Simulation summary

[DFT-PBE] PbCdS2 [I4/mcm]: calculated band gap = 0.17 eV
[PBE+D3(BJ)] SnSSe [P6_3mc], +1.6% biaxial strain in the (0001) plane, other dimensions held: strain energy per atom = 5.185 meV per atom, average in-plane stress (tensile positive) = 2.138 GPa
[GFN1-xTB (tight binding)] WSSe [R3m], +1.5% biaxial strain in the (0001) plane: calculated lowest direct band-gap energy E_dir = 1.908 eV [expt.: WSSe (alloy, P63/mmc): optical gap 1.77 eV (1 layer, micro-photoluminescence peak)]
[DFT-PBEsol] hafnium mononitride [P6_3/mmc], -3% biaxial strain in the (0001) plane (remark: doubtful): mean carrier speed at the Fermi energy = 5.252 10⁵ m/s
[DFT (LDA)] KH2PO3S [Cm], +1% biaxial strain in the (010) plane: me* = 0.44 mₑ
[DFT-PBEsol] Ag5PS4Cl2 [Amm2]: volume per atom = 20.5 Å³ per atom [expt.: volume 21.53 Å³/atom (diffraction)]
[DFT-r2SCAN] Cr2Ti7Tl2O19 [C2/m]: maximum spin magnetic moment on a single atom = 2.730 μB
[MACE-MPA-0 (machine-learned potential)] Sn2SrCaO6 [P4/mmm]: isotropic shear modulus μ (Hill approximation) = 82.60 GPa, polycrystalline Young's modulus (Hill) = 208.4 GPa, C11 = 279.7 GPa, C12 = 79.65 GPa, C13 = 77.46 GPa, C33 = 282.8 GPa
[DFT (LDA)] Ga2Nb [I4/mmm], at 9 GPa: DOS within ~0.2 eV of EF = 0.791 states/eV per atom, mean carrier speed at the Fermi energy = 4.119 10⁵ m/s
[SevenNet-l3i5 (machine-learned potential)] layered perovskite distrontium ruthenate [I4/mmm], -1.6% biaxial strain in the (001) plane: strain energy per atom = 4.106 meV per atom, average in-plane stress (tensile positive) = -3.166 GPa
[MACE-MPA-0 (machine-learned potential)] Ni3PdGe2Si2 [Pm]: volume per atom = 13.5 Å³ per atom
[LAK] Hf2PbBaO6 [Pmm2]: volume per atom = 14.6 Å³ per atom
[DFT-PBEsol] PbCd3S3Se [P3m1] (remark: doubtful): calculated lowest direct band-gap energy E_dir = 1.028 eV
[DFT-PBEsol] ordered Sn1.5Ge1.5N4 [R-3m]: me* = 0.14 mₑ
[DFT-PBEsol] BiYSbO4Br [I4/mmm], +1.5% biaxial strain in the (001) plane: strain perpendicular to the (001) plane = -1.240 %
[PET-OMAD-S (machine-learned potential)] indium monosulfide, 2D sheet, +1.5% uniaxial strain in its plane, at right angles to a shortest lattice vector: lowest ω_opt(Γ) (< 0 if imaginary) = 39.08 cm-1